DFT results

Sr2GeS4 in P21/m, holes / r2SCAN+SOC / Seebeck coefficient at 300 K (doping 1e+18 per cm³): 556 μV/K / Seebeck coefficient at 300 K (doping 1e+19 per cm³): 360 μV/K / Seebeck coefficient at 300 K (doping 1e+20 per cm³): 179 μV/K / Seebeck coefficient at 300 K (doping 1e+21 per cm³): 38 μV/K
AgSbS in Pnma, electrons / r2SCAN+SOC (remark: The undoped crystal's own electrons and holes change the coefficient by 10 μV/K or more up to 10¹⁸ per cm³ at 300 K, up to 10¹⁹ at 600 K and up to 10²⁰ at 900 K, and the second set's often at heavier doping and lower temperature too. Those values hang on the gap, and on giving electrons and holes the same relaxation time. r2SCAN usually makes a gap too narrow. HSE06 gives these bands a gap of 0.70 eV) / Seebeck coefficient at 900 K (doping 1e+18 per cm³): -72 μV/K / Seebeck coefficient at 900 K (doping 1e+19 per cm³): -128 μV/K / Seebeck coefficient at 900 K (doping 1e+20 per cm³): -220 μV/K / Seebeck coefficient at 900 K (doping 1e+21 per cm³): -72 μV/K
MnCo₂Al₃ in No. 123 / DFT-PBEsol / resistivity at 300 K (a): 14 μΩ cm / resistivity at 300 K (c): 18 μΩ cm
MnAsS₄ in No. 12, at 300 K / r2SCAN+rVV10 (remark: metallic, and in good metals electrons carry most of the heat; the lattice part leaves out scattering by electrons, so may be too high) / lattice thermal conductivity (a): 2.6 W/(m K) / lattice thermal conductivity (b): 22 W/(m K) / lattice thermal conductivity (c): 22 W/(m K)
MgPSe₂S in No. 12, holes / HSE06+SOC / Seebeck coefficient at 600 K (doping 1e+18 per cm³): 657 μV/K / Seebeck coefficient at 600 K (doping 1e+19 per cm³): 459 μV/K / Seebeck coefficient at 600 K (doping 1e+20 per cm³): 263 μV/K / Seebeck coefficient at 600 K (doping 1e+21 per cm³): 85 μV/K
CuSO₄·3H₂O in No. 9 / DFT (r2SCAN) / site moments (Cu): 0.74 μB
ordered AgGaSe₁.₅S₀.₅ in No. 5 / r2SCAN+SOC (remark: The undoped crystal's own electrons and holes change the coefficient by 10 μV/K or more up to 10¹⁸ per cm³ at 900 K, and the second set's often at heavier doping and lower temperature too. Those values hang on the gap, and on giving electrons and holes the same relaxation time. r2SCAN usually makes a gap too narrow. HSE06 gives these bands a gap of 1.61 eV) / undoped Seebeck coefficient (600 K): -659 μV/K / undoped Seebeck coefficient (900 K): -466 μV/K
Na₃AsS₃ (trisodium trithioarsenite) in No. 198 / DFT (r2SCAN) / highest polar longitudinal frequency: 377 cm-1
GaGeF5 in Immm, electrons / HSE06+SOC / Seebeck coefficient at 900 K (doping 1e+18 per cm³): -682 μV/K / Seebeck coefficient at 900 K (doping 1e+19 per cm³): -484 μV/K / Seebeck coefficient at 900 K (doping 1e+20 per cm³): -289 μV/K / Seebeck coefficient at 900 K (doping 1e+21 per cm³): -111 μV/K
MgHg2Se3 in Imm2 / r2SCAN+SOC (remark: The undoped crystal's own electrons and holes change the coefficient by 10 μV/K or more up to 10¹⁸ per cm³ at 600 K and up to 10¹⁹ at 900 K, and the second set's often at heavier doping and lower temperature too. Those values, of which some even have their sign reversed, hang on the gap, and on giving electrons and holes the same relaxation time. r2SCAN usually makes a gap too narrow. HSE06 gives these bands a gap of 0.88 eV) / undoped conductivity over relaxation time (a, 300 K): 0.00021 ×10¹⁸ per Ω m s / undoped conductivity over relaxation time (a, 600 K): 0.052 ×10¹⁸ per Ω m s / undoped conductivity over relaxation time (a, 900 K): 0.40 ×10¹⁸ per Ω m s / undoped conductivity over relaxation time (b, 300 K): 0.00015 ×10¹⁸ per Ω m s / undoped conductivity over relaxation time (b, 600 K): 0.040 ×10¹⁸ per Ω m s / undoped conductivity over relaxation time (b, 900 K): 0.31 ×10¹⁸ per Ω m s
AuNb(PO4)2 in C2/m / DFT (r2SCAN) / energy above hull: 30 meV/atom / cohesive energy: 5.48 eV/atom / density: 4.12 g/cm³ / formation energy with spin-orbit coupling: -2.197 eV/atom
CsTi₃O(PO₄)(P₂O₇)₂ in No. 8 / DFT (r2SCAN) / highest phonon frequency: 1267 cm-1 / highest longitudinal phonon frequency at gamma: 1266 cm-1
Ba3WO6 in R-3, holes / r2SCAN+SOC (remark: The holes are so heavy that they may hop rather than move in bands, which the calculation assumes) / Seebeck coefficient at 300 K (doping 1e+18 per cm³): 779 μV/K / Seebeck coefficient at 300 K (doping 1e+19 per cm³): 580 μV/K / Seebeck coefficient at 300 K (doping 1e+20 per cm³): 382 μV/K / Seebeck coefficient at 300 K (doping 1e+21 per cm³): 184 μV/K
DyFeO₃ (dysprosium ferrite) in No. 62 / r2SCAN+U / rms displacement at 298 K (O, a): 0.072 Å / rms displacement at 298 K (O, b): 0.077 Å / rms displacement at 298 K (O, c): 0.074 Å
BaAlH₅ in No. 33 / DFT (r2SCAN) / electron Frohlich coupling: 2.04 / electron polaron binding: 168 meV / electron polaron mass: 1.0 m_e / hole Frohlich coupling: 2.12 / hole polaron binding: 177 meV / hole polaron mass: 1.2 m_e
Y₂(CO₃)₃ (diyttrium tricarbonate) in No. 199 / DFT (r2SCAN) / powder d: 0.66 pm/V / largest d with pump and harmonic polarised alike: 0.90 pm/V / refractive index: 1.629 / Miller ratio: 0.146 pm/V
Ba₃AlO₄F in No. 62 / DFT (r2SCAN) / highest polar longitudinal frequency: 807 cm-1
Ba₃ScIrO₆ in No. 167 / DFT (r2SCAN) / mean longitudinal polar phonon: 47 meV
CaAu₂F₁₂ in No. 5 / r2SCAN+rVV10 and r2SCAN / strongest Raman line: 598 cm-1 / strongest Raman line percent of area: 28 / strongest Raman line efficiency: 340 ×10⁻⁹ per cm per sr / total Raman efficiency: 1200 ×10⁻⁹ per cm per sr / mean electronic permittivity: 2.63
V₃Zn₂N in No. 213 / DFT (r2SCAN) / rms displacement along one axis at 0 K (V): 0.037 Å / rms displacement along one axis at 0 K (Zn): 0.038 Å / rms displacement along one axis at 0 K (N): 0.050 Å
AgIn₂F₇ in No. 166 / hybrid DFT (HSE06) / electronic permittivity: 2.50 / refractive index: 1.58 / birefringence: 0.003 / reflectance below the gap: 0.051 / electronic polarisability: 10.6 Å³ per formula unit
Ge7Si9 in Pm / DFT (r2SCAN) / largest shear thickness coupling k2: 0.0 % / largest clamped film e31f: 0.00 C/m² / largest harvesting figure: 0 GPa
Ag2HgSnTeS3 in Cm / r2SCAN+rVV10 / calculated least direct gap: 0.11 eV / calculated band gap with spin-orbit coupling: 0.10 eV
hydrohalite (NaCl·2H₂O), electron transport / r2SCAN+SOC / Seebeck coefficient at 900 K (doping 1e+18 per cm³): -543 μV/K / Seebeck coefficient at 900 K (doping 1e+19 per cm³): -346 μV/K / Seebeck coefficient at 900 K (doping 1e+20 per cm³): -163 μV/K
Cu₃NbTe₃Se in No. 160 / HSE06+SOC / undoped Seebeck coefficient (a, 900 K): 361 μV/K / undoped Seebeck coefficient (c, 900 K): 261 μV/K
As2O3 in P21 / r2SCAN+rVV10 (remark: without LO-TO splitting) / highest zone-center phonon frequency: 830 cm⁻¹ [experiment: As2O3 (P21/c): highest zone-centre phonon = 814 cm⁻¹ (Raman)]
CaMn(SeO₄)₂ in No. 119, at 300 K / r2SCAN+U / lattice thermal conductivity (a): 1.5 W/(m K) / lattice thermal conductivity (b): 1.5 W/(m K) / lattice thermal conductivity (c): 1.9 W/(m K)
Dy₂OS₂ in No. 14 / DFT (r2SCAN) / rms displacement at 298 K (S, a): 0.084 Å / rms displacement at 298 K (S, b): 0.082 Å / rms displacement at 298 K (S, c): 0.084 Å
Te2O5 in P21, electrons / HSE06+SOC / highest power factor over relaxation time (300 K): 5.8 ×10¹⁰ W/(m K² s) / highest power factor over relaxation time (600 K): 15 ×10¹⁰ W/(m K² s) / highest power factor over relaxation time (900 K): 24 ×10¹⁰ W/(m K² s)
Ba₄ZrAs₄ in No. 137, at 600 K / r2SCAN+rVV10 / frequency below which heat is carried in 100 nm grains (50%): 32 cm-1 / frequency below which heat is carried in 100 nm grains (90%): 81 cm-1
ScGa₂ in No. 74 / DFT (r2SCAN) / vibrational free energy (50 K): 30 meV/atom / vibrational free energy (100 K): 27 meV/atom / vibrational free energy (200 K): 8 meV/atom / vibrational free energy (298 K): -22 meV/atom / vibrational free energy (600 K): -155 meV/atom / vibrational free energy (1000 K): -392 meV/atom
ottemannite ditin trisulfide in No. 62, electron transport / HSE06+SOC / highest power factor over relaxation time (300 K): 23 ×10¹⁰ W/(m K² s) / highest power factor over relaxation time (600 K): 45 ×10¹⁰ W/(m K² s) / highest power factor over relaxation time (900 K): 58 ×10¹⁰ W/(m K² s)